{"compound": "NiHf intermetallic", "space_group": "Pm-3m", "system": "same cell size and shape as NiTi", "method": "r2SCAN meta-GGA", "bulk modulus [GPa]": 300}
{"compound": "Sr3Sb2O8", "space_group": "R-3m", "system": "+2% biaxial strain in the (0001) plane, other dimensions held", "method": "HSE06 hybrid DFT", "calculated band gap [eV]": 4.29}
{"compound": "BaHfTa2O8", "space_group": "P-3m1", "method": "HSE06 hybrid DFT", "calculated band gap [eV]": 6.21}
{"compound": "In5N4P", "space_group": "I-4m2", "method": "MS2", "density of states within about 0.2 eV of the Fermi level [states/eV per atom]": 0.104}
{"compound": "Fe2Pt5Ni3 intermetallic", "space_group": "C2/m", "method": "MACE-MPA-0 (machine-learned potential)", "shear modulus (Hill average) [GPa]": 81.93, "Young's modulus (Hill average) [GPa]": 219.1, "Poisson's ratio (Hill average)": 0.337, "longitudinal speed of sound in a polycrystal [km/s]": 4.668, "transverse speed of sound in a polycrystal [km/s]": 2.315, "elastic Debye temperature [K]": 323.1}
{"compound": "GeSiC", "space_group": "I41md", "method": "HSE12", "volume [Å³ per atom]": 14.0}
{"compound": "MoW3Te8", "space_group": "Imm2", "system": "-2% biaxial strain in the (010) plane", "method": "LAK", "remark": "doubtful", "electron effective mass [electron masses]": 0.42}
{"compound": "ScTeCl", "space_group": "Pmmn", "method": "HSE06+D3", "volume [Å³ per atom]": 29.1}
{"compound": "KIrSe2 (potassium iridium selenide)", "space_group": "P-3m1", "method": "HSE06 hybrid DFT", "calculated band gap [eV]": 1.99}
{"compound": "bromoform (CHBr3)", "space_group": "P63", "method": "DFT-LDA", "lowest optical phonon at the zone centre (negative if imaginary) [cm⁻¹]": 38.39}
{"compound": "Ge4Si5C3", "space_group": "P3m1", "method": "r2SCAN meta-GGA", "density of states within about 0.4 eV of the Fermi level [states/eV per atom]": 0.101}
{"compound": "FeCl2F6", "space_group": "R-3", "system": "under 4.5 GPa pressure", "method": "PBEsol+DMFT", "largest lasting moment of a d shell in the paramagnet [μB]": 2.931, "largest instantaneous moment of a d shell [μB]": 3.139}
{"compound": "ordered Ga0.75Al0.25N", "space_group": "P3m1", "system": "uniaxially strained by +1.6% along [0001]", "method": "PET-MAD-S 1.6 (machine-learned potential)", "volume [Å³ per atom]": 11.2}
{"compound": "Al3MoC4 (aluminum molybdenum carbide)", "space_group": "R-3m", "method": "HSE06 hybrid DFT", "density of states within about 0.2 eV of the Fermi level [states/eV per atom]": 0.319}
{"compound": "AgZn5 intermetallic", "space_group": "Cmmm", "system": "uniaxially strained by -0.75% along [010]", "method": "r2SCAN meta-GGA", "calculated band gap [eV]": 0.00}
{"compound": "SnAu2SbBi2", "space_group": "Cm", "system": "at 1 GPa", "method": "HSE06 hybrid DFT", "remark": "doubtful: the k-mesh, or the interpolation on it, may be too coarse", "density of states within about 0.2 eV of the Fermi level [states/eV per atom]": 0.294}
{"compound": "SbO2IF8", "space_group": "P21/c", "system": "under 4 GPa pressure", "method": "PET-MAD-S 1.6+D3(BJ) (machine-learned potential)", "volume [Å³ per atom]": 11.8, "measured": "SbO2IF8 (P21/c) at ambient pressure: volume = 14.60 Å³/atom (diffraction)"}
{"compound": "C4H24Cl2N8NiO8Se4", "space_group": "P-1", "system": "on the lattice of C4H24Cl2N8NiO8S4", "method": "rVV10", "mean distance to the nearest neighbour [Å]": 1.267, "mean distance from the Se site to its 2 nearest neighbours [Å]": 1.657}
{"compound": "RbBe4As3", "space_group": "P4/mmm", "method": "AM05", "remark": "without LO-TO splitting", "highest zone-center phonon [cm⁻¹]": 553}
{"compound": "copper manganese tin sulfide", "space_group": "Fmm2", "method": "DFT (PBEsol)", "elastic Debye temperature [K]": 282.0}
{"compound": "Sc5CoGa4", "space_group": "P4/mmm", "system": "-1% biaxial strain in the (001) plane", "method": "SCAN", "density of states within about 0.2 eV of the Fermi level [states/eV per atom]": 0.372, "spin polarisation near the Fermi level [%]": 10.92, "largest spin moment on one atom [μB]": 1.409}
{"compound": "Ti4AuAsP2", "space_group": "P-6m2", "method": "vdW-DF-cx", "remark": "doubtful: it includes the strain energy of another functional's geometry", "formation energy [eV per atom]": -0.94}
{"compound": "LaRh2Ga2", "space_group": "P4/nmm", "method": "DFT (PBEsol)", "remark": "without LO-TO splitting", "highest zone-center phonon [cm⁻¹]": 250}
{"compound": "Ca5Bi2OSe", "space_group": "P4/mmm", "method": "DFT (PBEsol)", "formation energy [eV per atom]": -1.64}